Computed values

Formula; Symmetry; System; Theory; Remark; Result; observed
Mg2HgZn5S8; P3m1; -; r²SCAN; -; "lattice constant a 3.891 Å; lattice constant c 25.70 Å"; -
GaCd2NaO4; I-42m; -; optPBE-vdW; -; "calculated widest gap near the Fermi level 1.076 eV; calculated gap between filled and empty levels 1.076 eV"; -
In2B2PAs3(010) surface; Cm; thickness t = 5.6 Å; r²SCAN; -; ionization potential 5.15 eV; -
chalcopyrite CuBS2; -; -; HSE; -; "calculated widest gap near the Fermi level 2.745 eV; calculated gap between filled and empty levels 2.745 eV"; band gap = 3.61 eV (powder, UV-Vis diffuse reflectance)
In6GaP5As2; Cm; -; B1WC; -; "calculated widest gap near the Fermi level 0.782 eV; calculated gap between filled and empty levels 0.782 eV"; -
Al3AsSb2; I-4m2; (100) surface, 6.4 Å film; r2SCAN+rVV10; -; surface energy 0.84 J/m²; -
Pd3Se; P1; neutral Se vacancy (VSe), in the selenium-rich limit, using a cell of 32 atoms; HSE; doubtful: it includes the strain energy of another functional's geometry; formation energy 2.22 eV; -
Ti4Cu3O12; Im-3; neutral Cu vacancy, 38-atom cell, from the pure elements; OFR2; doubtful: it includes the strain energy of another functional's geometry; formation energy 3.09 eV; -
WPd6Zn; P4/mmm; neutral Pd-on-W antisite, 32-atom cell; HSEsol; -; density of states within about 0.4 eV of the Fermi level 0.407 states/eV per atom; -
Co2PdNi; P-6m2; -; GGA-PBEsol; -; volume 11.7 Å³ per atom; -
Cu2Au13(110) surface; P-1; thickness t = 7.9 Å; WC; -; density of states within about 0.2 eV of the Fermi level 0.269 states/eV per atom; -
RhIr3; -; thin film exposing the (0001) face, thickness ~11 Å, Co replacing the outermost Ir atoms; DFT-LDA; -; net magnetic moment 0.65 μB per atom; -
PbSr2(001) surface; Pnma; thickness t = 15.1 Å; HISS+SOC; doubtful: the gap is so narrow that the bands may be crossed or inverted; calculated smallest direct gap 0.055 eV; -
InAu4Sr; F-43m; -; r²SCAN; doubtful: two programs disagree under PBEsol; refractive index at 193 nm 1.240; -
AlInMg(100) surface; P4/nmm; thickness t = 6.2 Å; HSE; -; calculated band gap 0.00 eV; -
Pt2B; P63/mmc; Pt-site Ag (AgPt), 1 in every 16 substituted; r2SCAN+SOC; -; substitution energy 0.54 eV; -
Tl2MnSnCl6; R-3; (11-20) surface, 11.1 Å film; DFT-LDA; not the ground state; largest spin moment on one atom 4.676 μB; -
Cu2TeBr6; R-3; -; r2SCAN+D3(BJ); -; mean electron effective mass 0.62 electron masses; -
Ca3SnSe4; Pm-3m; -; r²SCAN; doubtful; energy of mixing from SnSe and CaSe in the Fm-3m structure -2.964 meV/atom; -
PdLa3; Pnma; -; GGA-PBEsol; -; bulk modulus 39 GPa; -
Pd2LaMg(11-20) surface; R-3m; thickness t = 9.0 Å; r²SCAN; -; "mean distance to the nearest neighbour 2.757 Å; distance between the film's outermost nuclei 6.893 Å; shortest distance between two atoms 2.633 Å"; -
NbZrHfN3; P-6m2; -; MS1; -; density of states within about 0.4 eV of the Fermi level 0.233 states/eV per atom; -
Sn8Co; P31m; neutral native Sn interstitial (Sn_i), in the cobalt-rich limit, using a cell of 27 atoms; vdW-DF; doubtful: it includes the strain energy of another functional's geometry; formation energy 1.55 eV; -
MgZn5O6; C2/m; (100) surface, 6.4 Å film; DFT-LDA; doubtful: it includes the strain energy of another functional's geometry; surface energy 1.00 J/m²; -